We ran DFT (PBEsol) on Al4SiC4 (space group P63mc) (+0.75% uniaxial strain along [11-20]) and found that its calculated band gap is 1.0 eV. As measured, unstrained Al4SiC4 (hexagonal, P63mc) has a band gap of 2.4 eV (single crystal, UV-Vis-NIR transmittance). We ran DD-RSH-CAM on LuTaSe₄ (space group P2/c) (-2% [010] uniaxial strain) and found that its calculated band gap is 1.1 eV. We ran DFT-LDA on RbLiCdO₂ (space group C2/m) (biaxially strained by +2% in the (001) plane) and found that its calculated band gap is 1.2 eV. When Al₂GaB₆ (space group R3̄m) is calculated with HSE06 hybrid DFT, the calculated band gap is 0.0 eV. We ran HSE06 hybrid DFT on CsLiGeF6 (space group P312) (on the lattice of RbLiGeF6) and found that its calculated band gap is 8.5 eV. We ran HSE03 on Hg3Al3S3IBr2 (space group P31m) and found that its calculated band gap is 1.2 eV. We ran HSEsol on HfTiN (space group Cmmm) and found that its calculated band gap is 0.0 eV. When BaMg₂N₂ (space group P3̄m1) (at p = 6 GPa) is calculated with r2SCAN0, the calculated band gap is 2.8 eV. We ran r2SCAN+D4 on Mg₅ZnSSe₂Te₃ (space group Pm) and found that its calculated band gap is 2.2 eV. We ran vdW-DF2 on Pb₂SiS₄ (space group P2₁/m) and found that its calculated band gap is 1.7 eV. When RbInPH (space group P6₃mc) is calculated with M05-2X, the calculated band gap is 4.2 eV. We ran HSE06 hybrid DFT on CaSnSSe (space group Pmm2) (lattice parameters set to SrSnSSe values) and found that its calculated band gap is 0.5 eV. When NiO₂F₂ (space group P1̄) (-2.4% [010] uniaxial strain) is calculated with vdW-DF, the calculated band gap is 0.7 eV. We ran HSE06 hybrid DFT on Si3Ge5 (space group R3m) and found that its calculated band gap is 0.9 eV. When BeZn₃O₄ (space group I4̄2m) is calculated with HISS, the calculated band gap is 4.4 eV. When Ru₂NiAl₃ (space group P3̄m1) is calculated with DFT (PBEsol), the calculated band gap is 0.0 eV. When Ba2CdIn (space group Fm-3m) (on the lattice of Ba2ZnIn) is calculated with r2SCAN meta-GGA, the calculated band gap is 0.0 eV. We ran DFT (PBEsol) on Heusler FeCo2In (space group Fm-3m) and found that its calculated band gap is 0.0 eV. When ordered Sc₀.₅Al₀.₅N (space group P3m1) (biaxially strained by +2% in the (112̄0) plane) is calculated with HSE06 hybrid DFT, the calculated band gap is 4.3 eV. We ran PBEsol+DMFT on Mo (space group Fddd) and found that its calculated band gap is 0.0 eV. Experimentally, Mo (Im-3m) has a band gap of 0 eV (a metal, no gap). When Nb₂MoRu₄Cu (space group P4/mmm) is calculated with HSE06 hybrid DFT, the calculated band gap is 0.0 eV. We ran HSE06 hybrid DFT on Sn₂PtS₃Se₃ (space group Cm) (at p = 2 GPa) and found that its calculated band gap is 1.3 eV. We ran AM05 on HfPtPdCu (space group I4̄m2) ((001) plane strained biaxially by +2.4%, remaining dimensions unchanged) and found that its calculated band gap is 0.0 eV. When CoPdO₂ (space group R3̄m) (lattice parameters set to RhPdO₂ values) is calculated with vdW-DF-cx, the calculated band gap is 0.0 eV. In the lab, unstrained CoPdO2 (delafossite, R-3m) shows a band gap of 0 eV (metallic, no gap). When Y₂AsPSe₈ (space group C2) is calculated with PBE0, the calculated band gap is 1.9 eV. We ran DFT (PBEsol) on CdP₂ (space group I4₁22) and found that its calculated band gap is 0.7 eV. Experimentally, CdP2 (phase not stated) has a band gap of 1.93 eV (approximate). When IrNi₂Ag (space group R3̄m) is calculated with r2SCAN-L, the calculated band gap is 0.0 eV. When ordered Mg₀.₄Zn₀.₆O (space group I4/mmm) is calculated with r2SCAN+D3(BJ)-ATM, the calculated band gap is 2.4 eV. In the lab, Mg0.4Zn0.6O (alloy, wurtzite, P63mc) shows an optical gap of 4.35 eV (film, 298 K, direct-gap plot, excitonic edge, barrier layer, optical transmittance). We ran HSE12s+SOC on CaY₂Pt₃ (space group P4/mmm) and found that its calculated band gap is 0.0 eV. We ran N12 on AgInSTe (space group I2₁2₁2₁) and found that its calculated band gap is 0.4 eV. We ran DSH on PNO (space group Cc) (biaxially strained by +1% in the (001) plane) and found that its calculated band gap is 8.6 eV. When SnTi₂Te₆ (space group C2/m) is calculated with revTPSS, the calculated band gap is 0.0 eV.